Calculated properties

crystal & space group & case & method & remark & result & observed \\
\hline
monoclinic Au2CaSnSe2Te2 & C2 & - & DFT (LDA) & doubtful: the cells may differ in a second way, such as a distortion that only some of them made, so their differences needn't come from the stated change & calculated smallest direct gap 1.438 eV & - \\
monoclinic BiIn2SbTe6 & Pm & - & SCAN+rVV10 & doubtful: the gap is so narrow that the bands may be crossed or inverted & calculated smallest direct gap 0.295 eV & - \\
orthorhombic CsCuCdSe2 & Cmme & - & DFT (LDA) & - & calculated smallest direct gap 1.746 eV & - \\
monoclinic ordered Li3AuI0.5Br1.5 & C2 & - & DD-r2SCANH & - & calculated smallest direct gap 3.504 eV & - \\
tetragonal ZnGa2GeN4 & I-42m & +3% (001) biaxial strain & DFT (PBEsol) & - & calculated smallest direct gap 1.381 eV & unstrained ZnGa2GeN4 (alloy, P63mc): band gap = 3.02 eV \\
In4BAs2PSb2 & Cm & -1.6% biaxial strain in the (001) plane & hybrid DFT (HSE06) & - & calculated smallest direct gap 0.408 eV; energy relative to the unstrained cell 4.880 meV/atom; mean in-plane stress, positive in tension -1.862 GPa & - \\
monoclinic BeHgS2 & Cm & -0.75% (001) biaxial strain & M06-2X & - & calculated smallest direct gap 4.626 eV & - \\
tetragonal KRb2TeF & P4/mmm & - & DFT (r2SCAN) & - & calculated smallest direct gap 2.710 eV & - \\
CuAgZnSiSe4 & I-4 & - & DFT (PBEsol) & - & calculated smallest direct gap 0.262 eV & - \\
tetragonal ordered In0.5Al0.5N & P-4m2 & P = 1.5 GPa & HSE06@PBE & - & calculated smallest direct gap 2.302 eV & In0.5Al0.5N (alloy, wurtzite, P63mc): optical gap = 2.56 eV (film, sputtered on sapphire, degenerate n-type 10^20-10^21 cm-3, Burstein-Moss shifted) \\
tetragonal B3N2P & I-4m2 & - & HSE06@PBE & - & calculated smallest direct gap 2.542 eV & - \\
trigonal Hf2TiSiC4 & P3m1 & - & DFT (r2SCAN) & - & calculated smallest direct gap 1.310 eV & - \\
monoclinic Na2Ga2O2SSe & Pm & -2% (001) biaxial strain & evGW0@r2SCAN & - & calculated smallest direct gap 4.570 eV & - \\
rhombohedral Na8SF6 & R-3 & - & PBEsol+D3(BJ) & - & calculated smallest direct gap 2.955 eV & - \\
trigonal MgCdSnS3 & P3m1 & - & hybrid DFT (HSE06) & - & calculated smallest direct gap 1.780 eV & - \\
hexagonal YSH & P-6m2 & - & DFT (LDA) & - & calculated smallest direct gap 1.907 eV & - \\
rhombohedral Ba2NI & R-3m & - & DFT (r2SCAN) & - & calculated smallest direct gap 1.342 eV & - \\
tetragonal AgCd2AlTe4 & I-42m & +3% biaxial (001) strain at constant perpendicular cell length & hybrid DFT (HSE06) & - & calculated smallest direct gap 1.537 eV; energy relative to the unstrained cell 15.53 meV/atom; mean in-plane stress, positive in tension 2.343 GPa & - \\
rocksaline MgMoN2 & - & -1.5% (10-10) biaxial strain & DFT (PBEsol) & - & calculated smallest direct gap 1.505 eV & - \\
cubic TaMnCoAl & F-43m & - & GW (G0W0@HSE06) & - & calculated smallest direct gap 0.794 eV & - \\
trigonal ordered Hf0.5Zr0.25Ti0.25Se2 & P3m1 & - & r2SCAN+D3(BJ) & - & calculated smallest direct gap 0.412 eV & - \\
anticotunnite lithium oxide & - & uniaxial strain ∥ [100]: +1.6%, transverse dimensions constant & hybrid DFT (HSE06) & - & calculated smallest direct gap 7.439 eV; energy relative to the unstrained cell 0.928 meV/atom; uniaxial stress, positive in tension 3.217 GPa & - \\
monoclinic ordered Sn0.4Ge0.6S0.4Te0.6 & Cm & +0.5% strain applied along the [100] axis & DD-r2SCANH & - & calculated smallest direct gap 0.843 eV & - \\
RbCsZn2P2 & P-3m1 & - & hybrid DFT (HSE06) & - & calculated smallest direct gap 1.426 eV; hole mass (harmonic mean over directions) 0.231 m_e & - \\
AgAsSe2 & R3m & - & TASK & - & calculated smallest direct gap 1.053 eV & AgAsSe2 (rocksalt (B1), Fm-3m): band gap = 0.9 eV \\
monoclinic In4N2S2Se & C2/m & - & hybrid DFT (HSE06) & - & calculated smallest direct gap 1.089 eV & - \\
chalcopyrite copper aluminum diselenide & - & -1% (100) biaxial strain & ωB97X & - & calculated smallest direct gap 6.824 eV & unstrained CuAlSe2 (chalcopyrite, I-42d): band gap = 2.65 eV (110 K) \\
tetragonal Mg2PbSiSb4 & I-4 & -0.8% (001) biaxial strain & hybrid DFT (HSE06) & - & calculated smallest direct gap 0.841 eV; energy relative to the unstrained cell 0.732 meV/atom; mean in-plane stress, positive in tension -0.441 GPa & - \\
Mg3CdS4 & P-43m & -1.5% uniaxial strain along [001] & HSEsol & - & calculated smallest direct gap 3.696 eV; energy relative to the unstrained cell 0.498 meV/atom; uniaxial stress, positive in tension -0.428 GPa & - \\
cubic cesium hexafluoroantimonate & Fm-3m & - & DFT (r2SCAN) & - & calculated smallest direct gap 6.602 eV & - \\
tetragonal lanthanum vanadate & I4_1/a & P = 1.5 GPa & PBEsol+SOC & - & calculated smallest direct gap 3.178 eV & - \\
Cd5HgTe6 & P3m1 & - & SOGGA11-X & - & calculated smallest direct gap 2.651 eV & - \\